First-principles data

r²SCAN gives Rh₃CuAl₄ in No. 47 a formation enthalpy of -0.92 eV atom⁻¹.
HSE gives Ba₃GeO in No. 74 a calculated bandgap of 0.31 eV. Measurements on Ba3GeO (Pnma) find an optical gap of 0.58 eV (at an unstated temperature, by diffuse reflectance, on a polycrystal).
r²SCAN gives BaPdAgSn₂ in No. 119 a 5d-projected local density of states at the Fermi level per eV per barium atom of 0.58, a 4d-projected local density of states at the Fermi level per eV per palladium atom of 0.30, a 4d-projected local density of states at the Fermi level per eV per silver atom of 0.073, a 5s-projected local density of states at the Fermi level per eV per tin atom of 0.053 and a 5p-projected local density of states at the Fermi level per eV per tin atom of 0.59.
r2SCAN+rVV10 predicts that Sr₅SnSe₆ in No. 12 has an electron density-of-states effective mass of 1.0 m₀, a Nc at room temperature of 2.5e+19 cm^-3, a spacing of the two lowest CBs of 0.53 eV, a hole effective mass of 2.7 m₀, a m*_DOS,h of 4.0 m₀ and an effective DOS Nv (T = 300 K) of 2e+20 cm^-3.
r²SCAN gives LaMg₁₀Zn₂ in No. 69 a worst-axis resistivity scaling figure of merit ρ0 × λ of 29.6 ×10⁻¹⁶ Ω m².
r2SCAN+rVV10 gives C₂₆H₂₂N₄O₁₀Zn₂ in No. 2 a slope of Eg versus pressure of -49.8 meV/GPa, a calculated band gap volume deformation potential of 0.96 eV, a calculated direct-gap volume deformation potential aV of 0.92 eV and a K of 19.3 GPa.
r²SCAN gives Y2FeNi in Amm2 a max. atomic-sphere spin moment ms of 2.66 Bohr magnetons.
r²SCAN predicts that Sc₂MgO in No. 166 has a color coordinate L* of 77, a CIE a* of 2, a CIELAB b* of -1 and a CIELAB chroma C* of 2.
r2SCAN+U gives Fr₂Np₂O₇ in No. 12 a volume per atom of 20.1 A^3/atom.
r2SCAN+rVV10 gives Bi₃AsTe₃ in No. 11 an average Bader volume per Bi atom of 27.0 Å^3, an average Bader volume per As atom of 28.5 Å^3 and an average Bader volume per Te atom of 41.5 Å^3.
r²SCAN gives Ca2NiPd3 in R-3m a magnetisation μ0M of 0.030 T and a spin polarization at EF of -8 %.
r²SCAN predicts that TaPdPt in No. 40 has an interband ε2 at 3 eV of 25 and an interband ε2 at 5 eV of 12.